Simulation summary

Crystal & Space group & Case & Method & Remark & Result & experimental value \\
\hline
Ta$_{2}$W$_{3}$C$_{2}$N$_{3}$ & Pm, #6 & - & optB86b-vdW & doubtful: it includes the strain energy of another functional's geometry & formation energy from the elements -0.70 eV/atom & - \\
ReWS$_{3}$Se & P3m1, #156 & - & MACE-MPA-0 (machine-learned potential) & doubtful: it includes the strain energy of another functional's geometry & formation energy from the elements -0.47 eV/atom & - \\
Mg2Cd3HgTe6 & Cm & +3% biaxial strain in the (100) plane, other dimensions held & DFT-PBE & - & computed E$_{g}$ 0.58 eV & - \\
SiGeN$_{2}$O & P2$_{1}$, #4 & - & SevenNet-l3i5 (machine-learned potential) & - & average volume per atom 13.1 Å^3/atom & - \\
In$_{8}$Te$_{3}$Se$_{3}$S$_{2}$ & P3m1, #156 & -1.2% uniaxial strain along [1-100] & optB88-vdW & - & average volume per atom 32.7 Å^3/atom & - \\
ordered Sn$_{0.5}$Ge$_{0.5}$ & P6$_{3}$mc, #186 & - & DFT-PBE & - & G$_{H}$ 29.17 GPa; Hill-averaged Young's modulus 72.19 GPa; elastic constant C$_{11}$ 88.13 GPa; elastic constant C$_{12}$ 28.70 GPa; elastic constant C$_{13}$ 18.99 GPa; elastic constant C$_{33}$ 102.7 GPa & - \\
WSTe & P$\bar{6}$m2, #187 & +1.2% biaxial strain in the (0001) plane & DFT (LDA) & - & average volume per atom 20.7 Å^3/atom & - \\
AgCu$_{3}$O$_{2}$ & R$\bar{3}$m, #166 & at 8 GPa & DFT-PBEsol & doubtful & mean clamped-ion dielectric constant 10.30; static refractive index n(0) averaged over directions 3.209 & - \\
NaGdO2 & I41/amd & +1% biaxial strain in the (001) plane & DFT-PBE & - & net spin moment 1.75 μB per atom & - \\
W$_{4}$SSe$_{6}$Te & Cm, #8 & - & r2SCAN+D3(BJ) & - & computed minimum vertical band gap 1.407 eV & - \\
δ-AuSn & P6$_{3}$/mmc, #194 & - & RPBE & - & near-Fermi-level density of states (DOS, window half-width ≈ 0.2 eV) 0.344 states/eV per atom; avg. Fermi velocity v$_{F}$ 11.19 10⁵ m/s & - \\
hexagonal Li3Sb & P63/mmc & - & GW (G₀W₀@PBE) & - & computed E$_{g}$ 1.14 eV & band gap = 1.0 eV (hexagonal, n-type photocathode) \\
Mn2PBr & Cm & - & DFT (r2SCAN) & - & net spin moment 0.00 μB per atom & - \\
CdO (cadmium(II) oxide) & - & freestanding sheet, -2.4% biaxial strain in its plane & DFT-PBE & - & average distance from each atom to its closest neighbor 2.219 Å; geometric thickness (center to center of the outermost atoms) 0.768 Å; d$_{min}$(Cd–first shell) 2.219 Å; longest Cd bond length in the first coordination shell 2.219 Å & - \\
BaNi$_{2}$AsSb & I4mm, #107 & - & DFT-PBEsol & - & lowest ω$_{opt}$(Γ) (< 0 if imaginary) -56.21 cm^-1 & - \\
1T-PtS2 & P-3m1 & - & r2SCAN+D3(BJ) & - & computed E$_{g}$ 0.74 eV & band gap = 0.7 eV (powder, quoted from Hulliger) \\
ZrNb$_{3}$O$_{8}$ & Pmm2, #25 & - & SevenNet-0 (machine-learned potential) & - & lowest ω$_{opt}$(Γ) (< 0 if imaginary) 19.87 cm^-1 & - \\
ilmenite zinc metastannate & - & - & DFT-PBE & - & formation energy from the elements -1.51 eV/atom & - \\
NaReO$_{4}$ (sodium perrhenate) & I4$_{1}$/a, #88 & +3.6% biaxial strain in the (001) plane, other dimensions held & DFT-PBEsol & - & computed minimum vertical band gap 3.688 eV & - \\
B3 aluminum antimonide & - & -1.5% biaxial strain in the (001) plane & DFT (LDA) & - & m$_{h}$* (harmonic average over directions) 0.180 m_e; ΔE vs. the undeformed cell 3.534 meV atom⁻¹; average in-plane stress (σ$_{xx}$ + σ$_{yy}$)/2 (tensile > 0) -1.304 GPa & unstrained AlSb (F-43m): hole mass = 0.4 m_e (mean value) \\
TiV$_{2}$NbO$_{8}$ & Cmm2, #35 & -3% uniaxial strain along [001] & DFT-PBEsol & - & unit-cell edge length a 6.557 Å; lattice parameter b 6.621 Å; c lattice constant 5.673 Å; theoretical density 4.998 g/cm3; average distance from each atom to its closest neighbor 1.917 Å; d$_{min}$(Ti–first shell) 1.933 Å & - \\
pre-perovskite PTO & I4/m, #87 & -1.5% biaxial strain in the (001) plane & DFT-PBE & - & m$_{h}$* (harmonic average over directions) 1.221 m_e; ΔE vs. the undeformed cell 2.107 meV atom⁻¹; average in-plane stress (σ$_{xx}$ + σ$_{yy}$)/2 (tensile > 0) -1.250 GPa & - \\
ZrHf$_{2}$Nb & Pmm2, #25 & - & PET-OMAD-S (machine-learned potential) & - & average volume per atom 20.9 Å^3/atom & - \\
MnCrP2 & P-3m1 & on the lattice of MnVP2 & DFT-PBE & - & net spin moment 0.39 μB per atom & - \\